At the PBE level, B2NP in P-4m2 (+1.5% uniaxial strain along [001]) shows a mean atomic volume of 8.8 Å^3/atom.
According to PBEsol, AlKSi in F-43m (remark: doubtful: the gap is so narrow that the bands may be inverted) has an electron effective mass m* of 0.03 m₀.
According to r2SCAN, MoNTi in I4₁md has a density of states N(E) averaged over approximately EF ± 0.2 eV of 0.691 states/eV per atom, a shear modulus (VRH average) of 101.8 GPa, a Hill Young's modulus EH of 265.7 GPa, a stiffness matrix element C11 of 437.2 GPa, a stiffness matrix element C12 of 202.6 GPa and a stiffness matrix element C13 of 149.8 GPa.
At the PBEsol level, AlCoPtTi in P4mm shows a mean atomic volume of 13.6 Å^3/atom.
At the LDA level, rock salt magnesium selenide (remark: without LO-TO splitting) shows an ω_max(Γ) of 197 1/cm.
At the r2SCAN level, elpasolite Cs2NaYF6 in Fm-3m shows a mean atomic volume of 18.3 Å^3/atom.
According to r2SCAN, Al₃Pt₂ in P-3m1 has a (ρλ)_c of 28.91 10⁻¹⁶ Ω m².
At the PBE0@PBE level, Ga3P2Sb in I-4m2 (on the lattice of Ga3P2As) shows a calculated minimum direct band gap of 1.975 eV. When Ga3P2Sb (alloy, F-43m) is measured, the band gap is 1.7 eV (film, spectroscopic ellipsometry).
According to PBEsol, NbRu₃Ti₂ in P4/mmm has a mean atomic volume of 14.5 Å^3/atom.
At the rSCAN level, NaInSe2 in R-3m shows a direction-averaged hole mass mh (harmonic mean) of 0.609 m₀.
According to PBEsol, nickeline (nickel arsenide) (at 15 GPa) has a mean atomic volume of 12.8 Å^3/atom. As measured, NiAs (P63/mmc) at ambient pressure has a volume of 14.07 Å³/atom (diffraction).
At the r²SCANh level, zinc-blende CdS in F-43m shows a calculated band gap of 2.19 eV. In the lab, CdS (F-43m) shows a band gap of 2.42 eV (sphalerite, 298 K).